Calculated properties

Q: What does HSE give for K₂Cu₂PuTe₄ in C2/m?
A: The calculated band gap is 0.00 eV.

Q: What does HSE give for CaMg₁₄MnO₁₆ in Pmmm?
A: The calculated band gap is 3.60 eV.

Q: What does HSE give for CaPdSi in P2₁/c?
A: The calculated band gap is 0.00 eV.

Task: estimate the HSE result for barium tungsten oxide (BaWO₄) in I4₁/amd.
Answer: calculated band gap 6.09 eV

Task: estimate the HSE result for FrNaCl₂ in P4/nmm.
Answer: calculated band gap 5.95 eV

Task: estimate the r²SCAN result for Na₅ReN₄ in Pmmn.
Answer: calculated band gap 2.47 eV

Task: estimate the HSE result for C₂₀H₂₆N₄O₆S₂ in P-1.
Answer: calculated band gap 3.02 eV

Task: estimate the HSE result for CuAu₃Te₂ in R-3m.
Answer: calculated band gap 1.47 eV

Task: estimate the HSE result for C18H16BrNO2 in P-1.
Answer: calculated band gap 3.73 eV

Task: estimate the HSE result for PdNb₂O₆ in C2/c.
Answer: calculated band gap 2.62 eV

Q: What does HSE give for Cu₂TiF₈ in C2/m?
A: The calculated band gap is 4.09 eV.

Q: What does HSE give for DyNi(SO4)(OH)3 in Pnma (remark: 4f levels left out)?
A: The calculated band gap is 5.69 eV.

Task: estimate the r2SCAN+U result for BaDyFe₂O₅ in Pmma (remark: 4f levels left out).
Answer: calculated band gap 1.33 eV

Task: estimate the r²SCAN result for KBa2Nb3O10 in P4/mmm.
Answer: calculated band gap 1.95 eV

Task: estimate the HSE result for beta-MgAgSb in P4/nmm.
Answer: calculated band gap 0.00 eV
Measurements on MgAgSb (I-4c2) find a band gap of 0.16 eV (estimate from experiment).

Q: What does HSE give for Tl3Pu2VS6 in C2/m?
A: The calculated band gap is 1.24 eV.